InNi2CoSb (P3m1) was studied in mBEEF, where its mean atomic volume equals 15 Å^3/atom.
SnPTe3 (P21/m) was studied in PBEsol, where its mean atomic volume equals 29 Å^3/atom.
Within rev-vdW-DF2, S (C2/m) (at 4 GPa) is found to have a mean atomic volume of 20 Å^3/atom. When S (Fddd) at ambient pressure is measured, the volume is 25.76 Å³/atom (298 K, diffraction).
Xe (Fm-3m) was studied in r2SCAN+D3(BJ), where its mean atomic volume equals 61 Å^3/atom.
zinc-blende AlAs was studied in PET-OMat-S (machine-learned potential), where its mean atomic volume equals 24 Å^3/atom. In the lab, it shows a volume of 22.67 Å³/atom (diffraction).
Ag2AlRu6Nb3 (Immm) was studied in r2SCAN, where its mean atomic volume equals 15 Å^3/atom.
Within PBEsol, GaZn2AgS4 (C2) is found to have a mean atomic volume of 20 Å^3/atom.
AlInNa2Te4 (I-4) was studied in vdW-DF3-opt2, where its mean atomic volume equals 36 Å^3/atom.
CoOsCaC2 (I-4m2) was studied in r2SCAN, where its mean atomic volume equals 13 Å^3/atom.
Within PET-MAD-S 1.6 (machine-learned potential), HgTa8 (I4/mmm) (uniaxial [110] strain of +2.4%) is found to have a mean atomic volume of 18 Å^3/atom.
Within EAM (force field), Ta3W13 (Amm2) (at 2.5 GPa) is found to have a mean atomic volume of 16 Å^3/atom.
ZnWSe4 (P2/c) was studied in PBEsol, where its mean atomic volume equals 22 Å^3/atom.
Within r2SCAN, HfZrB (P2/m) (+1.6% biaxial strain in the (001) plane) is found to have a mean atomic volume of 17 Å^3/atom.
Within PBEsol, Ga2Hg2Sr (P4/nmm) (+2% equibiaxial strain in (110)) is found to have a mean atomic volume of 24 Å^3/atom.
Within HSE06+D3(BJ), Si2C3 (Imma) (+1.6% equibiaxial strain in (010)) is found to have a mean atomic volume of 11 Å^3/atom.
Cu2RhTi (I4/mmm) was studied in r2SCAN, where its mean atomic volume equals 13 Å^3/atom.
Ni4PtFe (Cmmm) (+4.5% equibiaxial strain in (100)) was studied in PBEsol, where its mean atomic volume equals 12 Å^3/atom.
C6H15N3O7 (P21) (at 2 GPa) was studied in BEEF-vdW, where its mean atomic volume equals 8 Å^3/atom. In the lab, C6H15N3O7 (P21) at ambient pressure shows a volume of 8.63 Å³/atom (98 K, diffraction).
Within PET-OMat-S (machine-learned potential), Co4Ta3Ge4 (Immm) is found to have a mean atomic volume of 14 Å^3/atom.
FeCu3 (I4/mmm) was studied in SevenNet-l3i5 (machine-learned potential), where its mean atomic volume equals 12 Å^3/atom.
Y4Rh3Pt (P4/mmm) was studied in PBEsol, where its mean atomic volume equals 20 Å^3/atom.
Within rev-vdW-DF2, NaS2TaO7 (Cmcm) is found to have a mean atomic volume of 14 Å^3/atom.
Within r2SCAN, TiSc2CaP4 (P2/m) is found to have a mean atomic volume of 19 Å^3/atom.
CrRbSe2 (R-3m) (magnetic configuration: parallel) was studied in LDA, where its mean atomic volume equals 23 Å^3/atom.
Within MACE-MPA-0 (machine-learned potential), CoGd6Te2 (P-62m) (uniaxial [0001] strain of -2%) is found to have a mean atomic volume of 27 Å^3/atom.
TiTaO4 (I-4m2) was studied in r2SCAN, where its mean atomic volume equals 13 Å^3/atom.
Within PBEsol, CaSr2Cl6 (C2/m) is found to have a mean atomic volume of 27 Å^3/atom.
SnZnCu2S4 (Ama2) (uniaxial [100] strain of +2.4%) was studied in PBEsol, where its mean atomic volume equals 20 Å^3/atom. In the lab, unstrained SnZnCu2S4 (I-4) shows a volume of 20.02 Å³/atom (293 K, diffraction).
Within EAM (force field), Al2Ti (I41/amd) is found to have a mean atomic volume of 17 Å^3/atom. As measured, Al2Ti (Cmmm) has a volume of 16.09 Å³/atom (diffraction).
15R-ZnS (R3m) was studied in r2SCAN, where its mean atomic volume equals 20 Å^3/atom. In the lab, it shows a volume of 19.85 Å³/atom (15-layer polytype, diffraction).
Within EAM (force field), Au5Pd (C2/m) is found to have a mean atomic volume of 17 Å^3/atom.
Within PBEsol, PbPt5Ge (P4/mmm) is found to have a mean atomic volume of 17 Å^3/atom.